## Rh3V (space group No. 221), +1.5% strain applied along the [111] axis
rev-vdW-DF2 results
density of states within about 0.2 eV of the Fermi level: 0.622 states/eV per atom
mean Fermi velocity: 4.739 10⁵ m/s
energy relative to the unstrained cell: 4.490 meV/atom
uniaxial stress, positive in tension: 7.034 GPa

## InGa2Ca2 (space group No. 71)
r²SCAN+SOC results
density of states within about 0.2 eV of the Fermi level: 0.558 states/eV per atom

## Nb2PdS4Se2 (space group No. 12), -1% strain applied along the [010] axis
r²SCAN results
density of states within about 0.2 eV of the Fermi level: 0.155 states/eV per atom

## Ru3W2Ta4 (space group No. 164)
LDA results
density of states within about 0.2 eV of the Fermi level: 0.932 states/eV per atom

## YLa2Mg (space group No. 123)
r²SCAN results
density of states within about 0.2 eV of the Fermi level: 1.260 states/eV per atom
mean Fermi velocity: 2.850 10⁵ m/s

## AuCo3Ca2 (space group No. 166), +2% biaxial (10-10) strain at constant perpendicular cell length
HSE06 results
density of states within about 0.2 eV of the Fermi level: 0.269 states/eV per atom
spin polarisation near the Fermi level: -0.20 %
largest spin moment on one atom: 1.930 μB
energy relative to the unstrained cell: 6.665 meV/atom
mean in-plane stress, positive in tension: 2.548 GPa

## RuMoVTa (space group No. 99), +1.5% biaxial (100) strain at constant perpendicular cell length
r²SCAN results
density of states within about 0.2 eV of the Fermi level: 0.387 states/eV per atom
mean Fermi velocity: 3.809 10⁵ m/s
energy relative to the unstrained cell: 12.46 meV/atom
mean in-plane stress, positive in tension: 8.490 GPa

## Al3AuLa3Si2 (space group No. 189)
LAK results
density of states within about 0.2 eV of the Fermi level: 0.448 states/eV per atom

## A15 V3Au (space group Pm-3n), -0.8% biaxial strain in the (110) plane
HSE06 results
density of states within about 0.2 eV of the Fermi level: 0.760 states/eV per atom
energy relative to the unstrained cell: 2.221 meV/atom
mean in-plane stress, positive in tension: -3.183 GPa

## FeMn2 (space group No. 15)
HSE03 results
density of states within about 0.2 eV of the Fermi level: 0.592 states/eV per atom

## Au5Ta (space group No. 12), under 12 GPa pressure
HISS+SOC results
density of states within about 0.2 eV of the Fermi level: 0.277 states/eV per atom

## NiCo (space group No. 221)
HSE06 results
density of states within about 0.2 eV of the Fermi level: 0.637 states/eV per atom
spin polarisation near the Fermi level: -65.09 %
largest spin moment on one atom: 2.163 μB
experimental value: NiCo (alloy, Fm-3m): ordered moment = 1.8 μB (for Co, neutron diffuse scattering)

## Ag3Pt (space group No. 221), +2% strain applied along the [111] axis
LDA results
density of states within about 0.2 eV of the Fermi level: 0.322 states/eV per atom
mean Fermi velocity: 8.639 10⁵ m/s

## Mg3Ba (space group No. 194)
HSE06 results
density of states within about 0.2 eV of the Fermi level: 0.684 states/eV per atom

## Co2HfGa (space group P4/mmm), -3% biaxial strain in the (001) plane
HSE06 results
density of states within about 0.2 eV of the Fermi level: 0.296 states/eV per atom
mean Fermi velocity: 5.388 10⁵ m/s
energy relative to the unstrained cell: 26.73 meV/atom
mean in-plane stress, positive in tension: -11.16 GPa

## Ta2HfS4Se2 (space group No. 164)
r²SCAN+rVV10 results
density of states within about 0.2 eV of the Fermi level: 0.461 states/eV per atom

## ZrRhNiIn (space group F-43m)
r²SCAN-L results
density of states within about 0.2 eV of the Fermi level: 0.770 states/eV per atom
mean Fermi velocity: 3.711 10⁵ m/s

## Ni2Y2GeSi (space group No. 187)
SG4 results
density of states within about 0.2 eV of the Fermi level: 0.803 states/eV per atom

## AlNbZrC (space group No. 187)
r²SCAN results
density of states within about 0.2 eV of the Fermi level: 0.371 states/eV per atom

## ZrTi2Se6 (space group R-3)
GFN1-xTB (tight binding) results
remark: doubtful: it relaxed to a cell whose proportions differ from the given one's by over 8%
density of states within about 0.2 eV of the Fermi level: 1.717 states/eV per atom

## InCu4Sc (space group No. 216), +2.4% strain applied along the [001] axis
r²SCAN+rVV10 results
density of states within about 0.2 eV of the Fermi level: 0.097 states/eV per atom
energy relative to the unstrained cell: 3.781 meV/atom
uniaxial stress, positive in tension: 3.552 GPa

## Zn3Au4Ti (space group No. 123)
AM05 results
density of states within about 0.2 eV of the Fermi level: 0.481 states/eV per atom

## Al4Rh2Pt (space group No. 65)
rSCAN results
density of states within about 0.2 eV of the Fermi level: 0.310 states/eV per atom

## WRuCo2 (space group I-4m2)
HSE06 results
density of states within about 0.2 eV of the Fermi level: 0.323 states/eV per atom
spin polarisation near the Fermi level: -22.54 %
largest spin moment on one atom: 2.061 μB

## Cu2NbTi3 (space group No. 123), keeping the Ti3NbPd2 lattice
PBEsol+SOC results
density of states within about 0.2 eV of the Fermi level: 1.363 states/eV per atom
largest spin moment on one atom: 0.550 μB
largest orbital moment on one atom, in size: 0.003 μB

## PtPdBr6 (space group No. 148)
HSE06 results
remark: doubtful: a missing or small moment may come from starting with too little spin, or none
density of states within about 0.2 eV of the Fermi level: 0.613 states/eV per atom

## In2Sb2S3Te3 (space group No. 166), keeping the Bi2Sb2S3Te3 lattice
HSE06+D3(BJ) results
remark: doubtful
density of states within about 0.2 eV of the Fermi level: 0.202 states/eV per atom

## TaNbGe (space group I4mm)
HSE12s results
density of states within about 0.2 eV of the Fermi level: 0.340 states/eV per atom
mean Fermi velocity: 6.247 10⁵ m/s

## ZnBa2Si (space group No. 38)
r²SCAN results
density of states within about 0.2 eV of the Fermi level: 0.535 states/eV per atom
mean Fermi velocity: 1.717 10⁵ m/s

## ZnIr2Ba2 (space group No. 166)
r²SCAN+rVV10 results
density of states within about 0.2 eV of the Fermi level: 0.649 states/eV per atom

## Mo2HfO (space group No. 65)
SOGGA results
density of states within about 0.2 eV of the Fermi level: 0.680 states/eV per atom
mean Fermi velocity: 3.951 10⁵ m/s
Drude plasma energy (mean over directions): 5.057 eV
resistivity times mean free path, ρλ (mean over directions): 9.604 10⁻¹⁶ Ω m²

## Ba4TeSI2 (space group No. 10)
HSE06 results
density of states within about 0.2 eV of the Fermi level: 0.427 states/eV per atom